Within r2SCAN+rVV10, 1T-MoTe2 (P-3m1) is found to have a D(E) averaged from about 0.2 eV below to about 0.2 eV above E_F of 0.342 states/eV per atom and a Fermi-surface average of v_F of 3.425 10⁵ m/s.
Within PET-OMat-S (machine-learned potential), As4Ga6NP (Pmm2) (remark: without LO-TO splitting) is found to have a highest Γ-point phonon frequency of 535 1/cm.
Within DFT-PBEsol, ZrPtNi2Si4 (Pm) is found to have a cell volume per atom of 14.4 A^3/atom.
TeO3 (R-3c) (at 10 GPa) was studied in r2SCAN+rVV10, where its cell volume per atom equals 10.5 A^3/atom. Measurements on TeO3 (R-3c) at ambient pressure find a volume of 11.35 Å³/atom (diffraction).
the tantalum ruthenium oxide TaRuO4 (P21/c) (+2.4% axial strain in the [001] direction) was studied in DFT-PBEsol, where its highest spin moment of any atom equals 0.401 μB, its strain energy per atom equals 4.644 meV per atom and its uniaxial stress (tension positive) equals 6.353 GPa.
Within DFT-PBEsol, zinc-blende GaP (F-43m) is found to have a calculated E_gap of 1.52 eV. When it is measured, the band gap is 2.26 eV (approximate).
Within DFT-PBEsol, In2Ga3YN6 (P3m1) (-1.5% biaxial strain in the (0001) plane) is found to have a length of lattice vector a of 3.343 angstrom, a unit-cell parameter c of 16.75 angstrom, a calculated density of 6.270 g/cm3, a mean nearest-neighbour distance of 1.994 angstrom, a min. Y–1NN distance of 2.139 angstrom and a longest center-to-vertex distance in the Y coordination polyhedron of 2.286 angstrom.
Within rSCAN, NSiTi (I-4m2) (remark: doubtful: it includes the strain energy of another functional's geometry) is found to have an E_form of -0.63 eV per atom.